[a learned potential, on a structure that the potential relaxed and DFT didn't] orthorhombic CaGe2La2Pt [Cmc2_1, No. 36]: volume by a learned potential, on a structure that it relaxed and DFT didn't = 25.45 Å³ per atom, formation energy by a learned potential, on a structure that it relaxed and DFT didn't = -0.876 eV per atom, energy above rivals by a learned potential, on a structure that it relaxed and DFT didn't = 73 meV per atom
[a learned potential, on a structure that the potential relaxed and DFT didn't] TbAlCl6 [P42nm]: volume by a learned potential, on a structure that it relaxed and DFT didn't = 24.63 Å³ per atom, formation energy by a learned potential, on a structure that it relaxed and DFT didn't = -2.156 eV per atom, energy above rivals by a learned potential, on a structure that it relaxed and DFT didn't = 71 meV per atom
[a learned potential, on a structure that the potential relaxed and DFT didn't] orthorhombic BaNiSn [Pnma, No. 62]: volume by a learned potential, on a structure that it relaxed and DFT didn't = 24.55 Å³ per atom, formation energy by a learned potential, on a structure that it relaxed and DFT didn't = -0.401 eV per atom, energy above rivals by a learned potential, on a structure that it relaxed and DFT didn't = 149 meV per atom
[a learned potential, on a structure that the potential relaxed and DFT didn't] rhombohedral MoO6Tc [R3, No. 146]: volume by a learned potential, on a structure that it relaxed and DFT didn't = 12.41 Å³ per atom, formation energy by a learned potential, on a structure that it relaxed and DFT didn't = -1.526 eV per atom, energy above rivals by a learned potential, on a structure that it relaxed and DFT didn't = 104 meV per atom
[a learned potential, on a structure that the potential relaxed and DFT didn't] orthorhombic BaCaNi2Si2 [Pmc2_1, No. 26]: volume by a learned potential, on a structure that it relaxed and DFT didn't = 21.61 Å³ per atom, formation energy by a learned potential, on a structure that it relaxed and DFT didn't = -0.494 eV per atom, energy above rivals by a learned potential, on a structure that it relaxed and DFT didn't = 43 meV per atom
[a learned potential, on a structure that the potential relaxed and DFT didn't] triclinic Al2GeLi6O8 [P-1, No. 2]: volume by a learned potential, on a structure that it relaxed and DFT didn't = 9.93 Å³ per atom, formation energy by a learned potential, on a structure that it relaxed and DFT didn't = -2.634 eV per atom, energy above rivals by a learned potential, on a structure that it relaxed and DFT didn't = 44 meV per atom
[a learned potential, on a structure that the potential relaxed and DFT didn't] hexagonal Hf2S6TlZr [P-62m, No. 189]: volume by a learned potential, on a structure that it relaxed and DFT didn't = 24.01 Å³ per atom, formation energy by a learned potential, on a structure that it relaxed and DFT didn't = -1.584 eV per atom, energy above rivals by a learned potential, on a structure that it relaxed and DFT didn't = 31 meV per atom
[a learned potential, on a structure that the potential relaxed and DFT didn't] Dy6Ni17Si6 [Fm-3m]: volume by a learned potential, on a structure that it relaxed and DFT didn't = 13.83 Å³ per atom, formation energy by a learned potential, on a structure that it relaxed and DFT didn't = -0.612 eV per atom, energy above rivals by a learned potential, on a structure that it relaxed and DFT didn't = 56 meV per atom
[a learned potential, on a structure that the potential relaxed and DFT didn't] trigonal Al2CLiV2 [P-3m1, No. 164]: volume by a learned potential, on a structure that it relaxed and DFT didn't = 13.56 Å³ per atom, formation energy by a learned potential, on a structure that it relaxed and DFT didn't = -0.327 eV per atom, energy above rivals by a learned potential, on a structure that it relaxed and DFT didn't = 103 meV per atom
[a learned potential, on a structure that the potential relaxed and DFT didn't] orthorhombic CsNaPd4Si4 [Amm2, No. 38]: volume by a learned potential, on a structure that it relaxed and DFT didn't = 20.80 Å³ per atom, formation energy by a learned potential, on a structure that it relaxed and DFT didn't = -0.433 eV per atom, energy above rivals by a learned potential, on a structure that it relaxed and DFT didn't = 70 meV per atom
[a learned potential, on a structure that the potential relaxed and DFT didn't] trigonal Al4CaRh2Si3 [P-3m1, No. 164]: volume by a learned potential, on a structure that it relaxed and DFT didn't = 17.62 Å³ per atom, formation energy by a learned potential, on a structure that it relaxed and DFT didn't = -0.572 eV per atom, energy above rivals by a learned potential, on a structure that it relaxed and DFT didn't = 56 meV per atom
[a learned potential, on a structure that the potential relaxed and DFT didn't] PrFeB4 [Pbam]: volume by a learned potential, on a structure that it relaxed and DFT didn't = 10.08 Å³ per atom, formation energy by a learned potential, on a structure that it relaxed and DFT didn't = -0.478 eV per atom, energy above rivals by a learned potential, on a structure that it relaxed and DFT didn't = 35 meV per atom
[a learned potential, on a structure that the potential relaxed and DFT didn't] cubic CaLiPtSn [F-43m, No. 216]: volume by a learned potential, on a structure that it relaxed and DFT didn't = 18.83 Å³ per atom, formation energy by a learned potential, on a structure that it relaxed and DFT didn't = -0.697 eV per atom, energy above rivals by a learned potential, on a structure that it relaxed and DFT didn't = 65 meV per atom
[a learned potential, on a structure that the potential relaxed and DFT didn't] tetragonal Pt4RhSi [I4/mcm, No. 140]: volume by a learned potential, on a structure that it relaxed and DFT didn't = 14.26 Å³ per atom, formation energy by a learned potential, on a structure that it relaxed and DFT didn't = -0.302 eV per atom, energy above rivals by a learned potential, on a structure that it relaxed and DFT didn't = 80 meV per atom
[a learned potential, on a structure that the potential relaxed and DFT didn't] Cd3Zn3B4O12 [R3]: volume by a learned potential, on a structure that it relaxed and DFT didn't = 11.32 Å³ per atom, formation energy by a learned potential, on a structure that it relaxed and DFT didn't = -2.104 eV per atom, energy above rivals by a learned potential, on a structure that it relaxed and DFT didn't = 34 meV per atom
[a learned potential, on a structure that the potential relaxed and DFT didn't] orthorhombic BaGeRh [Pnma, No. 62]: volume by a learned potential, on a structure that it relaxed and DFT didn't = 26.52 Å³ per atom, formation energy by a learned potential, on a structure that it relaxed and DFT didn't = -0.571 eV per atom, energy above rivals by a learned potential, on a structure that it relaxed and DFT didn't = 133 meV per atom
[a learned potential, on a structure that the potential relaxed and DFT didn't] tetragonal LaNi4Sb2 [P4_2/mnm, No. 136]: volume by a learned potential, on a structure that it relaxed and DFT didn't = 16.98 Å³ per atom, formation energy by a learned potential, on a structure that it relaxed and DFT didn't = -0.483 eV per atom, energy above rivals by a learned potential, on a structure that it relaxed and DFT didn't = 88 meV per atom
[a learned potential, on a structure that the potential relaxed and DFT didn't] hexagonal AlLaNi4 [P6/mmm, No. 191]: volume by a learned potential, on a structure that it relaxed and DFT didn't = 14.88 Å³ per atom, formation energy by a learned potential, on a structure that it relaxed and DFT didn't = -0.365 eV per atom, energy above rivals by a learned potential, on a structure that it relaxed and DFT didn't = 89 meV per atom [experimental value: formation enthalpy -58.6 kcal/mol, or -0.424 eV/atom (aluminum solution calorimetry)]
[a learned potential, on a structure that the potential relaxed and DFT didn't] Ca2AgSi2 [Pmmn]: volume by a learned potential, on a structure that it relaxed and DFT didn't = 22.94 Å³ per atom, formation energy by a learned potential, on a structure that it relaxed and DFT didn't = -0.317 eV per atom, energy above rivals by a learned potential, on a structure that it relaxed and DFT didn't = 127 meV per atom
[a learned potential, on a structure that the potential relaxed and DFT didn't] triclinic B4Ir4La [P-1, No. 2]: volume by a learned potential, on a structure that it relaxed and DFT didn't = 13.18 Å³ per atom, formation energy by a learned potential, on a structure that it relaxed and DFT didn't = -0.538 eV per atom, energy above rivals by a learned potential, on a structure that it relaxed and DFT didn't = 12 meV per atom [experimental value: B4Ir4La (P42/n): volume 12.99 Å³/atom (diffraction)]
[a learned potential, on a structure that the potential relaxed and DFT didn't] orthorhombic S8Ti6V [Pmma, No. 51]: volume by a learned potential, on a structure that it relaxed and DFT didn't = 15.54 Å³ per atom, formation energy by a learned potential, on a structure that it relaxed and DFT didn't = -1.505 eV per atom, energy above rivals by a learned potential, on a structure that it relaxed and DFT didn't = 34 meV per atom
[a learned potential, on a structure that the potential relaxed and DFT didn't] monoclinic Ag3Br3Cs2Te [P2_1/m, No. 11]: volume by a learned potential, on a structure that it relaxed and DFT didn't = 30.50 Å³ per atom, formation energy by a learned potential, on a structure that it relaxed and DFT didn't = -1.015 eV per atom, energy above rivals by a learned potential, on a structure that it relaxed and DFT didn't = 39 meV per atom
[a learned potential, on a structure that the potential relaxed and DFT didn't] cubic MgS8Zr6 [Fm-3m, No. 225]: volume by a learned potential, on a structure that it relaxed and DFT didn't = 18.36 Å³ per atom, formation energy by a learned potential, on a structure that it relaxed and DFT didn't = -1.643 eV per atom, energy above rivals by a learned potential, on a structure that it relaxed and DFT didn't = 208 meV per atom
[a learned potential, on a structure that the potential relaxed and DFT didn't] cubic O12Rb3Sc2V3 [Ia-3d, No. 230]: volume by a learned potential, on a structure that it relaxed and DFT didn't = 14.39 Å³ per atom, formation energy by a learned potential, on a structure that it relaxed and DFT didn't = -2.780 eV per atom, energy above rivals by a learned potential, on a structure that it relaxed and DFT didn't = 52 meV per atom
[a learned potential, on a structure that the potential relaxed and DFT didn't] monoclinic Cl12Fe12HgO13 [Pm, No. 6]: volume by a learned potential, on a structure that it relaxed and DFT didn't = 21.45 Å³ per atom, formation energy by a learned potential, on a structure that it relaxed and DFT didn't = -1.400 eV per atom, energy above rivals by a learned potential, on a structure that it relaxed and DFT didn't = 43 meV per atom